DFT results

Formula  Space group  Case  Method  Volume [Å³ per atom]  experiment
rock-salt LaTe  -  (110) plane strained biaxially by -0.75%  PBEsol  32  unstrained LaTe (Fm-3m): volume 33.22 Å³/atom (diffraction)
Hg₅Se₄Te  I4̄m2  -  LDA  28  -
Sc2Al2C2Sn  R3m  -  SevenNet-0 (machine-learned potential)  17  -
HgZnSe2  R3m  -  rev-vdW-DF2  26  -
GaAlB₃N₅  R3m  (112̄0) plane strained biaxially by -0.75%  PBEsol  8  -
Ca₂HfSnO₆  C2/m  -  vdW-DF-cx  13  -
Mn2NiAuSb2  R3m  +0.5% biaxial strain in the (0001) plane  PET-OMat-S (machine-learned potential)  20  -
ZrWC₂  P6̄m2  -  PBE  12  -
In₃Al₃P₂As₄  Cm  (010) plane strained biaxially by +0.8%  PET-OMat-S (machine-learned potential)  26  -
MnFeCu₃Ni₃  P4̄m2  -  PET-OMat-S (machine-learned potential)  12  -
Cu3Au-type NbIr₃  -  -  PBE  15  volume 14.75 Å³/atom (diffraction)
KTi₂CP  P4mm  -  MACE-MPA-0 (machine-learned potential)  22  -
In₂SiGeO₇  Cm  +1.6% strain applied along the [001] axis  PBEsol  13  -
Sb4STe5  Pm  +3% uniaxial strain along [001]  PET-OMat-S+D3(BJ) (machine-learned potential)  31  -
Hg2PF  R3m  at 1.5 GPa  PBE  24  -
CoNi₃Si₄  Pm  -  PBE  12  -